Calculated properties

crystal  symmetry  system  method  result  experiment
Ba$_{2}$MgS$_{3}$  Pnma, #62  -  r2SCAN  mass per unit volume 3.91 g/cm^3; formation energy with respect to competing phases 12 meV/atom; E$_{coh}$ per atom 4.60 eV/atom  -
GaI$_{4}$Tl(001)  P2$_{1}$/c, #14  -  r2SCAN+rVV10  γ$_{surf}$ 0.12 J m⁻²  -
AlCaCeGeO$_{6}$  R3, #146  -  PBEsol  f → unoccupied band transition energy within Hubbard-I 4.2 eV  -
Ni$_{5}$PoSeTa  Cmmm, #65  -  r2SCAN+rVV10  computed E$_{gap}$ 0.00 eV  -
Mo$_{4}$PoTe$_{7}$  P$\bar{3}$m1, #164  -  r2SCAN+rVV10  formation energy -0.26 eV/atom  -
Ga$_{3}$SnTe$_{4}$  C2/m, #12  -  r2SCAN+rVV10  magnetic moment per atom 0.00 μ_B/atom  -
kesterite-type Cu$_{2}$S$_{4}$SiZn  -  -  r2SCAN  average volume per atom 17.9 Å^3/atom  Cu2S4SiZn (Pmn21): volume 18.26 Å³/atom (296 K, diffraction)
Mg2V2O7  P-1  -  derived from HSE06, and from the study of self-trapping (r2SCAN, with the carrier's self-interaction removed), with any spin-orbit correction  computed energy gap, corrected for any spin-orbit coupling, minus the depth of the self-trapped electron state below the CBM 2.54 eV  -
BiCuS(001)  P1, #1  -  r2SCAN  γ$_{surf}$ 0.29 J m⁻²  -
Sc2ZrGe3  Cmcm  (301) surface  r2SCAN  γ$_{surf}$ 1.17 J m⁻²  -
GaMn  R$\bar{3}$m, #166  -  r2SCAN  maximum atomic magnetic moment μ$_{max}$ 3.48 μ_B; saturation magnetic polarisation J$_{s}$ 0.00 T; absolute value of the spin polarization at E$_{F}$ 0.00 %; energy change from FM to the most stable non-FM ordering -62 meV per magnetic atom  GaMn (L1_0, P4/mmm): saturation magnetisation 0.78 T
B$_{2}$CLa  R$\bar{3}$m, #166  -  PBEsol  magnetic moment per atom 0.00 μ_B/atom  -
MgO$_{5}$Si$_{2}$  P2/c, #13  -  r2SCAN  computed E$_{gap}$ 5.72 eV  -
Pd$_{2}$SbY  Fm$\bar{3}$m, #225  -  r2SCAN  average volume per atom 19.4 Å^3/atom  -
HK$_{5}$La$_{4}$O$_{8}$  P$\bar{1}$, #2  -  r2SCAN  magnetic moment per atom 0.00 μ_B/atom  -
CuHfKSe$_{2}$Te  C2/m, #12  -  r2SCAN  G 20 GPa; Young's modulus 51 GPa  -
Ga$_{5}$Gd$_{3}$O$_{12}$ garnet  -  -  r2SCAN  formation energy -2.77 eV/atom  -
Y3Pa3Ge2Si9  Imm2  -  r2SCAN  B$_{0}$ 103 GPa  -
TiB  Pnma  (001) surface  r2SCAN  γ$_{surf}$ 3.05 J m⁻²  -
S$_{6}$SbSc$_{3}$  C2/m, #12  -  r2SCAN+rVV10  mass per unit volume 3.32 g/cm^3; formation energy with respect to competing phases 49 meV/atom; E$_{coh}$ per atom 5.08 eV/atom  -
GePtY  Pnma, #62  -  r2SCAN  formation energy -1.23 eV/atom  -
Al$_{2}$BeO$_{6}$Si  Pnma, #62  -  r2SCAN  magnetic moment per atom 0.00 μ_B/atom  -
Ag$_{16}$Al$_{7}$B$_{8}$FeO$_{32}$  P1, #1  -  r2SCAN  average volume per atom 10.9 Å^3/atom  -
KBa5BiZn3Ge5O19(O2)  P21  -  r2SCAN  formation energy of a surface O vacancy -0.25 eV  -